Simulation summary

At the DFT-r2SCAN level, ordered Hf0.5Zr0.5B2 in Pmmm, no. 47 shows a formation energy per atom of -1.07 eV/atom.

At the DFT-PBEsol level, BaGe2Si2 in P-3m1 shows a density of 4.767 g/cm3, a mean nearest-neighbour (NN) spacing of 2.611 Å, a unit cell dimension a of 4.398 Å, a cell length c of 7.044 Å and a mean bond length between the Ge site and its 4 nearest neighbours of 2.533 Å.

At the r2SCAN+rVV10 level, ordered Sn3Te0.5Se1.5 in Amm2, no. 38 shows a calculated energy band gap of 0.00 eV.

At the r2SCAN+SOC level, ZrTiV10 in C2/m shows a volume of 14.3 A^3/atom.

At the DFT-PBEsol level, GaIn2PSb2 in P3m1, no. 156 shows a shear modulus (VRH average) of 25.52 GPa, a Hill-averaged Young's modulus of 65.68 GPa, an elastic stiffness coefficient c11 of 88.76 GPa, an elastic stiffness coefficient c12 of 35.03 GPa, an elastic stiffness coefficient c13 of 28.84 GPa and an elastic stiffness coefficient c33 of 99.80 GPa.

At the DFT-r2SCAN level, ZrAgGa in C2/m shows a mean bond length between the Ag site and its 10 nearest neighbours of 2.939 Å.

At the DFT-r2SCAN level, Ag2F5In in Immm, no. 71 shows a volume of 14.8 A^3/atom.

At the DFT (LDA) level, Rb4ClBr3 in Pm-3m (-1.2% uniaxial strain along [110]) shows a calculated minimum direct energy gap of 3.941 eV.

At the DFT-r2SCAN level, arsenopyrite AsFeS (at 4.5 GPa) shows a bulk modulus B0 of 175 GPa. When AsFeS (P21/c) is measured, the bulk modulus is 123 GPa (powder, synchrotron X-ray diffraction in a diamond anvil cell to 28.2 GPa).

At the rVV10 level, GaIn3S2SeTe in Cm, no. 8 shows a volume of 29.8 A^3/atom.

According to DFT (LDA), Sc3ZnAl2 in P4/mmm has a calculated energy band gap of 0.00 eV.

According to r2SCAN+rVV10, Mg4NiRh in P2/m has a density of states N(E) averaged over approximately EF ± 0.4 eV of 0.364 states/eV per atom and an alloy formation enthalpy from the I4/mmm parent compounds Mg2Rh and Mg2Ni of -3.168 meV/atom.

At the DFT-PBEsol level, YGaAl3N5 in Imm2 shows an average electron effective mass of 0.32 m₀.

According to DFT-PBEsol, Ba2SiS4 in P21/m has a Debye temperature ΘD from the average sound velocity of 241.4 K.

At the SevenNet-l3i5 (machine-learned potential) level, Ti2TaNbN4 in P3m1 shows a volume of 12.7 A^3/atom.

According to DFT-r2SCAN, GaNaSe2 in R-3m, no. 166 (keeping the InGaSe2 lattice) has a calculated minimum direct energy gap of 0.721 eV.